* ordered AlP0.5Sb0.5 [P-4m2, tetragonal], +2% (110) biaxial strain: PBEsol on HSE06 bands+SOC electron mobility averaged over all directions at 300 K 658.4 cm²/Vs, mean mobility of electrons parallel to the strained plane at T = 300 K 735.7 cm²/Vs, electron mobility perpendicular to the strained plane at 300 K 503.7 cm²/Vs, isotropically averaged hole mobility (T = 300 K) 732.9 cm²/Vs, component of the hole mobility tensor normal to the strained plane at 300 K 961.4 cm²/Vs
* C2Si3 [Cm, monoclinic]: r²SCAN formation energy from the elements 0.54 eV per atom
* VMo2Co9 [P-3m1]: RPA@PBEsol (remark: doubtful: it includes the strain energy of another functional's geometry) formation energy from the elements 0.03 eV per atom
* ZnNi2Ga [Fm-3m, cubic]: MS2 near-Fermi-level density of states (DOS, window half-width ≈ 0.2 eV) 0.554 states/eV per atom, avg. Fermi velocity v_F 5.726 10⁵ m/s
* SrMgSeTe [R3m, rhombohedral]: GGA-PBEsol average volume per atom 27.6 Å³ per atom
* Pt3TeS2Se3 [Cm, monoclinic], ε_[010] = -3%, uniaxial: HSE06+D3(BJ) near-Fermi-level density of states (DOS, window half-width ≈ 0.2 eV) 0.100 states/eV per atom, E_strained − E_unstrained 8.348 meV atom⁻¹, uniaxial normal stress (compression negative) -4.484 GPa
* Zn3SSeTe [Cm, monoclinic]: r²SCAN (remark: without LO-TO splitting) highest phonon wavenumber at q = 0 (without LO–TO splitting) 300 cm-1
* RbI2 [I4/mmm]: PET-OMAD-S (machine-learned potential) frequency of the lowest Γ-point optical mode (negative values denote imaginary frequencies) 15.02 cm-1
* Mo3WN8 [P-6m2]: GGA-PBEsol calculated bandgap 1.05 eV
* ordered Sn0.5Ge0.5MoO4 [Imm2, orthorhombic]: SCAN (remark: not the ground state) net magnetic moment μ 0.33 Bohr magnetons per atom
* HfTiMoAu [P4mm, tetragonal]: DFT-LDA avg. Fermi velocity v_F 3.889 10⁵ m/s
* Hf2Zr2P [P-3m1]: GGA-PBEsol (remark: without LO-TO splitting) highest phonon wavenumber at q = 0 (without LO–TO splitting) 387 cm-1
* Sr2Ca2Bi2S [I4/mmm, tetragonal]: TASK calculated minimum direct energy gap 2.027 eV
* WIrTiAl [F-43m]: r2SCAN+SOC near-Fermi-level density of states (DOS, window half-width ≈ 0.2 eV) 0.722 states/eV per atom, largest on-site spin moment 1.066 Bohr magnetons, magnitude of the largest atomic orbital magnetic moment 0.019 Bohr magnetons
* KBiTe2 [R3m]: GGA-PBEsol average volume per atom 36.2 Å³ per atom
* ordered Sc0.5Al0.5N [P2/m, monoclinic]: r²SCAN calculated bandgap 1.17 eV
* HgWO4 [I4_1/a, tetragonal]: HSE average volume per atom 13.2 Å³ per atom [observed: HgWO4 (C2/c): volume 13.47 Å³/atom (295 K, diffraction)]
* Pt5SiP [P4/mmm, tetragonal]: HSE12 near-Fermi-level density of states (DOS, window half-width ≈ 0.2 eV) 0.269 states/eV per atom
* TiCuAl [Immm, orthorhombic], using the TiAuAl cell parameters: GGA-PBEsol near-Fermi-level density of states (DOS, window half-width ≈ 0.2 eV) 0.956 states/eV per atom, ħω_p (directional average) 3.676 eV, bulk resistivity × MFP, directional mean 11.09 10⁻¹⁶ Ω m²
* Pb2AlNbO6 [P4/mmm, tetragonal]: r2SCAN+rVV10 (remark: doubtful: it includes the strain energy of another functional's geometry) formation energy from the elements -2.43 eV per atom
* ordered Ga0.8Al0.2P0.8As0.2 [Imm2, orthorhombic]: r²SCAN orientationally averaged effective hole mass (harmonic average) 0.254 m_0
* BiTlSe3 [R3m, rhombohedral]: vdW-DF2 average volume per atom 32.6 Å³ per atom
* Pb4SSe2Te [P2/m], +1.6% biaxial strain in the (001) plane, other dimensions held: GGA-PBEsol (remark: without LO-TO splitting) highest phonon wavenumber at q = 0 (without LO–TO splitting) 156 cm-1
* Na2In2OSe3 [C2, monoclinic], using the Na2Ga2OSe3 cell parameters: r²SCAN frequency of the lowest Γ-point optical mode (negative values denote imaginary frequencies) 60.18 cm-1, one-third of the trace of the high-frequency dielectric tensor 5.065, long-wavelength index of refraction (isotropic average) 2.251